DFT results

Task: estimate the DFT-LDA result for a sheet of Ga2TeSe [P63mc] (3 layers).
Answer: cleavage energy 0.16 J/m²

Q: What does GGA-PBEsol give for dhcp Pd [P63/mmc]?
A: The unit-cell parameter a is 2.737 Å, the c-axis lattice parameter is 9.029 Å, the density is 12.07 g/cm3, the ⟨d_NN⟩ is 2.737 Å and the shortest interatomic distance is 2.737 Å.
Measurements on Pd (Fm-3m) find a density of 12.02 g/cm³ (wrought metal).

Task: estimate the HSE06@PBE result for a nanosheet of CdCaBr₄ [P2/m, monoclinic] (2-layer).
Answer: ionization energy 8.15 eV

Task: estimate the GGA-PBEsol result for MoNaSO(112̄0) surface [R3m, rhombohedral] (7.6-Å-thick slab).
Answer: surface energy 0.23 J/m²

Task: estimate the GGA-PBEsol result for a neutral Mg antisite on the Ni site (Mg_Ni) (3-fold site) in Ni₂₀Mg₃B₆ [Fm3̄m, cubic] (29 atoms per supercell).
Answer: electronic density of states near the Fermi level (within about 0.4 eV) 0.655 states/eV per atom

Q: What does GGA-PBE give for Ge replacing As (Ge_As) in ordered AlP₀.₅As₀.₂₅Sb₀.₂₅ [Pm, monoclinic] (1 out of 4) (remark: doubtful)?
A: The substitution energy is 1.44 eV.

Q: What does DFT-LDA give for Pb replacing Sb (Pb_Sb) (site 3 of 4) in a sheet of ordered Sn₀.₅Ge₀.₅Sb₂Te₄ (Pb doping level: 25%) (remark: doubtful)?
A: The work function is 5.00 eV.

Task: estimate the HSE06@PBE result for zincblende aluminium arsenide(110) surface (10.0-Å-thick slab).
Answer: theoretical band gap 1.38 eV
Experiment gives bulk AlAs (F-43m) a band gap of 2.16 eV (298 K).

Task: estimate the GGA-PBEsol result for the neutral N vacancy (V_N) in zincblende gallium mononitride [F4̄3m, cubic] (supercell of 32 atoms, under nitrogen-rich conditions).
Answer: formation energy E_f 3.94 eV

Task: estimate the r2SCAN meta-GGA result for B2 FeTi(110) surface (6.2-Å-thick slab) (remark: doubtful).
Answer: surface energy 3.04 J/m²

Task: estimate the GGA-PBE result for Al₃Sb₂P [Cmc2₁, orthorhombic] (remark: doubtful: it includes the strain energy of another functional's geometry).
Answer: formation energy -0.29 eV per atom

Task: estimate the MACE-MPA-0 (machine-learned potential) result for a neutral Zn antisite on the Mn site (Zn_Mn) in ZnMn [Pm3̄m, cubic] (supercell of 32 atoms, under zinc-rich conditions).
Answer: formation energy E_f 0.01 eV

Q: What does MACE-MPA-0 (machine-learned potential) give for zincblende indium mononitride?
A: The K_0 is 112 GPa.
Experiment gives InN (P63mc) a bulk modulus of 125.5 GPa (powder, x-ray diffraction in a diamond-anvil cell).

Q: What does r2SCAN+D3(BJ) give for a nanosheet of ordered In₀.₅Ga₀.₅S₀.₅Se₀.₅ [R3m, rhombohedral] (2-layer) (remark: doubtful)?
A: The electron affinity is 4.76 eV.

Q: What does GGA-PBEsol give for the neutral C vacancy (V_C) (site 1 of 5) in C₅Si [P3m1, trigonal] (+0.75% equibiaxial strain in (0001) ∥ cubic {111}, supercell size: 54 atoms)?
A: The maximum host-atom displacement is 0.182 Å.

Task: estimate the r2SCAN meta-GGA result for WSO₂ [P4/mmm, tetragonal].
Answer: density 6.039 g/cm3, ⟨d_NN⟩ 2.014 Å, O–neighbour distance averaged over the 2 closest atoms 1.895 Å and S–neighbour distance averaged over the 2 closest atoms 2.372 Å

Q: What does PBE0@PBE give for beta-ruthenium tetraphosphide?
A: The theoretical band gap is 2.55 eV.
Experimentally, it has a band gap of 0.64 eV (h, triclinic, powder, 400 to 550 K, thermal gap, twice the resistivity activation energy, resistivity vs temperature).

Task: estimate the rVV10 result for Sn₃Pt₃PdTi₄Si [R3m, rhombohedral] (remark: doubtful: it includes the strain energy of another functional's geometry).
Answer: formation energy -0.68 eV per atom

Q: What does PBE+D3(BJ) give for a neutral S vacancy (site 3 of 3) in Mo2S3Se [P3m1] (24-atom cell)?
A: The average outward movement of the atoms coordinating the defect site is -0.024 Å and the maximum host-atom displacement is 0.038 Å.

Task: estimate the r2SCAN meta-GGA result for Al₂InSb₃ [P1, triclinic].
Answer: unit-cell parameter a 4.460 Å, b lattice parameter 7.707 Å and c-axis lattice parameter 11.78 Å

Task: estimate the DFT-LDA result for the (010) surface of HfZrO4 [P21/m] (7.2 Å film).
Answer: theoretical band gap 3.50 eV

Task: estimate the DFT-LDA result for CSi₇(112̄0) surface [R3m, rhombohedral] (5.5-Å-thick slab) (remark: doubtful: it includes the strain energy of another functional's geometry).
Answer: surface energy 1.24 J/m²

Task: estimate the GGA-PBE result for Ta replacing Zr (Ta_Zr) in cubic strontium zirconium trioxide (1 out of 8).
Answer: unit-cell parameter a 4.158 Å, average distance from the impurity site to the 6 nearest atoms 2.018 Å and ΔV/V (per-atom volumes) -0.953 %

Q: What does GGA-PBE give for L12 SnPd₃(111) surface (9.2-Å-thick slab)?
A: The work function is 4.77 eV.

Q: What does r2SCAN meta-GGA give for a neutral Li vacancy in wurtzite LiBr [P63mc] (36-atom cell)?
A: The maximum site-projected spin moment is 0.146 Bohr magnetons.

Task: estimate the PET-MAD-S 1.6+D3(BJ) (machine-learned potential) result for Ga₃Te₂Se [C2/m, monoclinic].
Answer: average volume per atom 29.0 Å3/atom

Q: What does GGA-PBE give for ZnCd₂Te₃(112̄0) surface [P3m1, trigonal] (9.2-Å-thick slab)?
A: The surface energy is 0.18 J/m².

Task: estimate the GGA-PBE result for orthorhombic palladium monogermanide(100) surface (11.7-Å-thick slab).
Answer: theoretical band gap 0.00 eV

Task: estimate the GGA-PBEsol result for rocksalt cadmium monosulfide(110) surface (9.5-Å-thick slab).
Answer: ⟨d_NN⟩ 2.622 Å, film thickness (nucleus to nucleus) 7.646 Å and shortest interatomic distance 2.582 Å

Q: What does MACE-MPA-0 (machine-learned potential) give for ZnPtTi₂ [P4mm, tetragonal] (remark: without LO-TO splitting)?
A: The highest Γ-point phonon frequency is 271 cm-1.

Task: estimate the GGA-PBEsol result for the neutral C vacancy (V_C) (site 5 of 6) in SnSi₅C₆ [P3m1, trigonal] (48-atom supercell, referenced to the pure elements).
Answer: formation energy E_f 3.70 eV

Q: What does GGA-PBEsol give for the (11-20) surface of CdZnSe2 [P3m1] (6.2 Å film)?
A: The ⟨d_NN⟩ is 2.451 Å, the film thickness (nucleus to nucleus) is 4.630 Å and the shortest interatomic distance is 2.373 Å.